DFT results

* LaZr<sub>2</sub>Ru<sub>2</sub> (space group I4/mmm): LDA (VWN) (remark: doubtful) mean density of states in a window of roughly ±0.2 eV centred on E<sub>F</sub> 0.920 states/eV per atom
* Ca<sub>2</sub>NiAu<sub>3</sub>Ga<sub>4</sub> (space group P-4m2), +1.2% biaxial strain in the (100) plane: r2SCAN calculated E<sub>gap</sub> 0.00 eV
* Rb<sub>2</sub>HgSe<sub>2</sub> (space group C2/m): r2SCAN crystal density 4.439 g/cm3, mean nearest-neighbour distance 2.874 Å, unit cell dimension a 16.12 Å, lattice parameter b 5.317 Å, c 4.625 Å, cell angle beta (conventional cell) 92.44 °
* C<sub>4</sub>H<sub>2</sub>N<sub>10</sub>O<sub>7</sub> (space group Pc), at 3 GPa: HSE06+D3(BJ) (remark: doubtful: the cell isn't fully relaxed) electron effective mass 5.08 m_0
* BaAu<sub>2</sub>F<sub>12</sub> (space group P-4m2): HSE06+D3 atomic volume 17.8 Å³ per atom
* In<sub>3</sub>GaAl<sub>6</sub>As<sub>6</sub>Sb<sub>4</sub> (space group C2), +1% uniaxial strain along [100]: r2SCAN electron effective mass 0.09 m_0
* MnP<sub>2</sub> (space group P6/mmm): r2SCAN (remark: not the ground state) calculated E<sub>gap</sub> 0.00 eV
* CaCuAsF (space group P4/nmm), +1% uniaxial strain along [100], other dimensions held: r2SCAN mean nearest-neighbour distance 2.386 Å, minimum first-shell distance around Ca 2.319 Å, longest Ca bond length in the first coordination shell 2.330 Å
* TeAsI (space group P2<sub>1</sub>/m), +2.4% biaxial strain in the (100) plane: LDA (remark: doubtful) electron effective mass 0.22 m_0
* In (space group Immm): PBEsol atomic volume 25.7 Å³ per atom [experiment: In (I4/mmm): volume = 25.49 Å³/atom (diffraction)]
* Ca<sub>2</sub>LaTaO<sub>6</sub> (space group R-3): PBEsol calculated smallest direct gap 4.024 eV
* Pd2AuTe6 (space group P-31m), +2.4% biaxial strain in the (0001) plane: r2SCAN unit cell dimension a 7.302 Å, c 5.044 Å, crystal density 8.380 g/cm3, mean nearest-neighbour distance 2.764 Å, minimum first-shell distance around Au 2.869 Å, longest Au bond length in the first coordination shell 2.869 Å
* Au<sub>4</sub>Sn<sub>2</sub>BiSb (space group F222): PBEsol crystal density 12.15 g/cm3, mean nearest-neighbour distance 2.805 Å
* Au<sub>2</sub>SnP<sub>2</sub> (space group P-3m1): PBEsol calculated E<sub>gap</sub> 0.00 eV
* HfFePtSi2 (space group I-4m2): PET-OMat-S (machine-learned potential) E<sub>f</sub> -0.70 eV atom⁻¹
* NaMoTl<sub>2</sub>F<sub>6</sub> (space group Fm-3m): MS1 magnetic moment per atom 0.30 Bohr magnetons per atom
* ScICl (space group P1), P1 order: rev-vdW-DF2 (remark: doubtful: the cells may differ in a second way, such as a distortion that only some of them made, so their differences needn't come from the stated change) mean density of states in a window of roughly ±0.4 eV centred on E<sub>F</sub> 0.703 states/eV per atom, energy difference ΔE with respect to the C2/m ordered configuration 5.131 meV atom⁻¹
* AlB<sub>3</sub>N<sub>3</sub>As (space group P-6m2): r2SCAN+rVV10 R at 589 nm 24.65 %, n at 589 nm 2.959, extinction coefficient at 589 nm 0.181, n at 193 nm 2.828, extinction coefficient at 193 nm 1.028
* CSe2 (space group Pa-3), at 3 GPa: r2SCAN+rVV10 hole effective mass (harmonic mean over directions) 0.770 m_0
* La<sub>5</sub>ZnPb<sub>3</sub> (space group P6<sub>3</sub>/mcm): PET-OMAD-S (machine-learned potential) atomic volume 30.7 Å³ per atom
* C<sub>10</sub>H<sub>14</sub>MgN<sub>4</sub>O<sub>8</sub> (space group P-1), at 3 GPa: rVV10 atomic volume 8.2 Å³ per atom [experiment: C10H14MgN4O8 (P-1) at ambient pressure: volume = 9.69 Å³/atom (293 K, diffraction)]
* Ag3NbSeTe3 (space group R3m): r2SCAN atomic volume 32.1 Å³ per atom
* Ge<sub>4</sub>Sn<sub>2</sub>S<sub>3</sub>Se<sub>3</sub> (space group Cm): MACE-MPA-0 (machine-learned potential) (remark: doubtful: it relaxed to a cell whose proportions differ from the given one's by over 8%) lowest Γ-point phonon frequency excluding acoustic modes (imaginary reported as negative) 49.90 1/cm
* MnNF (space group Pmn2<sub>1</sub>), at 8 GPa: PBEsol (remark: doubtful: it relaxed to a cell whose proportions differ from the given one's by over 8%) calculated E<sub>gap</sub> 0.00 eV